{"formula": "hexagonal titanium niobium telluride (TiNb3Te6)", "sg": "P6322", "xc": "r2SCAN meta-GGA", "volume per atom [A^3/atom]": 25.6}
{"formula": "triclinic cobalt silver antimonide (Co3Ag3Sb4)", "sg": "P1", "xc": "r2SCAN+rVV10", "formation energy [eV atom⁻¹]": 0.01}
{"formula": "tetragonal Mn-Ni-Cu compound Mn4Ni3Cu9", "sg": "P4/mmm", "xc": "r2SCAN meta-GGA", "calculated density [g/cm³]": 8.44, "energy relative to competing phases [meV/atom]": 49, "cohesive energy E_c [eV atom⁻¹]": 3.94, "DOS(E_F) [per eV per atom]": 0.44}
{"formula": "trigonal germanium carbide", "sg": "P-3", "xc": "r2SCAN+rVV10", "formation energy [eV atom⁻¹]": 0.06}
{"formula": "tetragonal Mn-Fe-Pd compound MnFePd2", "sg": "P4/mmm", "xc": "r2SCAN meta-GGA", "maximum local magnetic moment [Bohr magnetons]": 4.08, "volume magnetization μ_0M [T]": 0.00, "absolute DOS spin polarization at E_F [%]": 0.00, "min(E_non-FM) − E_FM [meV per magnetic atom]": -23}
{"formula": "trigonal zinc nitride (Zn5N3)", "sg": "P-3m1", "xc": "r2SCAN meta-GGA", "calculated density [g/cm³]": 5.80, "energy relative to competing phases [meV/atom]": 25, "cohesive energy E_c [eV atom⁻¹]": 2.72, "DOS(E_F) [per eV per atom]": 0.05}
{"formula": "orthorhombic Ti-Mo-Ni compound Ti4MoNi3", "sg": "Cmcm", "case": "(100) surface", "xc": "DFT (PBEsol)", "surface formation energy [J/m²]": 2.23}
{"formula": "Ca3Ag4Au3", "sg": "P21/m", "xc": "r2SCAN meta-GGA", "net spin moment [Bohr magnetons per atom]": 0.00}
{"formula": "monoclinic Cs12GaGe4NbS18", "sg": "Cm", "xc": "r2SCAN+rVV10", "volume per atom [A^3/atom]": 33.7}
{"formula": "YZrIrO6", "sg": "Pca21", "xc": "r2SCAN meta-GGA", "volume per atom [A^3/atom]": 12.3}
{"formula": "monoclinic Fe2SiO3Se", "sg": "P21/c", "xc": "r2SCAN+rVV10", "maximum local magnetic moment [Bohr magnetons]": 3.27, "volume magnetization μ_0M [T]": 0.00, "min(E_non-FM) − E_FM [meV per magnetic atom]": -176}
{"formula": "trigonal AlSiTe3", "sg": "P-31m", "xc": "diffusion Monte Carlo on cohesion (with LDA's fixed nodes)", "atomisation energy per atom calculated with diffusion QMC [eV atom⁻¹]": 3.44}
{"formula": "orthorhombic niobium vanadium oxide (NbVO5)", "sg": "Pnma", "xc": "r2SCAN meta-GGA", "net spin moment [Bohr magnetons per atom]": 0.00}
{"formula": "trigonal tin vanadium oxide (SnV2O6)", "sg": "P-31m", "xc": "r2SCAN meta-GGA", "net spin moment [Bohr magnetons per atom]": 0.22}
{"formula": "rhombohedral yttrium scandium oxide (YScO2)", "sg": "R-3m", "case": "(10-14) surface", "xc": "r2SCAN meta-GGA", "WF [eV]": 3.47}
{"formula": "Cu2ZrRuO6", "sg": "P1", "xc": "r2SCAN meta-GGA", "maximum local magnetic moment [Bohr magnetons]": 1.09, "volume magnetization μ_0M [T]": 0.00, "min(E_non-FM) − E_FM [meV per magnetic atom]": -31}
{"formula": "orthorhombic sodium calcium antimonide (NaCaSb)", "sg": "Pnma", "xc": "r2SCAN meta-GGA", "bulk modulus K [GPa]": 23}
{"formula": "ScMnInBi3", "sg": "P4/nmm", "xc": "r2SCAN+rVV10", "calculated density [g/cm³]": 8.34, "energy relative to competing phases [meV/atom]": 142, "cohesive energy E_c [eV atom⁻¹]": 3.17, "DOS(E_F) [per eV per atom]": 0.47}
{"formula": "rhombohedral indium boride (In4B)", "sg": "R-3", "xc": "r2SCAN meta-GGA", "formation energy [eV atom⁻¹]": 0.07}
{"formula": "tetragonal calcium yttrium iron oxide (CaYFeO4)", "sg": "P4/nmm", "xc": "r2SCAN+U", "rigidity modulus [GPa]": 69, "Young's modulus (Y) [GPa]": 180}
{"formula": "Fe6Rh2Pt", "sg": "P-3m1", "xc": "r2SCAN meta-GGA", "formation energy [eV atom⁻¹]": -0.19}
{"formula": "BiTeS4", "sg": "C2", "xc": "PET-MAD, harmonic, on a structure that the potential relaxed and DFT didn't", "minimum optical mode frequency at Γ from a machine-learning force field (MLFF, imaginary modes negative) [cm⁻¹]": 25, "MLIP highest zone-center phonon frequency without the non-analytical correction [cm⁻¹]": 463, "phonon ω_min over cell-doubling q (ML potential, < 0 if imaginary) [cm⁻¹]": 7, "upper limit of the phonon spectrum predicted by an ML potential [cm⁻¹]": 468}
{"formula": "cubic Fe-Rh-Ga compound FeRhGa2", "sg": "Fm-3m", "xc": "DFT (PBEsol)", "net spin moment [Bohr magnetons per atom]": 0.00}
{"formula": "cubic lanthanum tantalum oxide (LaTa4O12)", "sg": "Im-3m", "xc": "r2SCAN meta-GGA", "remark": "the magnetic order is undecided", "net spin moment [Bohr magnetons per atom]": 0.06}
{"formula": "monoclinic Ag2Ca2SiO5", "sg": "C2", "xc": "r2SCAN meta-GGA", "formation energy [eV atom⁻¹]": -2.32}
{"formula": "monoclinic Mg3B2N4", "sg": "P2/c", "xc": "r2SCAN meta-GGA", "calculated density [g/cm³]": 1.93, "energy relative to competing phases [meV/atom]": 40, "cohesive energy E_c [eV atom⁻¹]": 5.16}
{"formula": "tetragonal Pd-Pb compound Pd8Pb", "sg": "I4/mmm", "case": "(110) surface", "xc": "r2SCAN meta-GGA", "surface formation energy [J/m²]": 1.44}
{"formula": "monoclinic magnesium tantalum oxide (MgTa2O5)", "sg": "C2/m", "xc": "r2SCAN meta-GGA", "calculated density [g/cm³]": 7.39, "energy relative to competing phases [meV/atom]": 183, "cohesive energy E_c [eV atom⁻¹]": 6.77}
{"formula": "monoclinic stannous fluoride", "sg": "C2/c", "experiment": "SnF2 (P212121): volume 18.11 Å³/atom (diffraction); SnF2 (monoclinic, C2/c): formation enthalpy -649 kJ/mol, or -2.24 eV/atom", "xc": "the learned potential PET-MAD, at its own relaxed structure and not DFT's", "mean atomic volume of the MLFF-optimized structure [A^3/atom]": 17.64, "ML-potential energy of formation for structures optimised with the same potential [eV atom⁻¹]": -2.398, "MLIP energy above competing phases (MLIP-relaxed structures) [meV/atom]": 6}
{"formula": "hematite (ferric oxide)", "experiment": "volume 10.06 Å³/atom (diffraction)", "xc": "r2SCANh", "volume per atom [A^3/atom]": 10.0}
{"formula": "orthorhombic lutetium copper oxide (LuCuO3)", "sg": "Pnma", "xc": "r2SCAN+U", "calculated density [g/cm³]": 8.76, "energy relative to competing phases [meV/atom]": 72}
{"formula": "orthorhombic rubidium hexafluorogermanate", "sg": "Immm", "xc": "DD-RSH-CAM with spin-orbit coupling", "theoretical energy band gap [eV]": 10.54}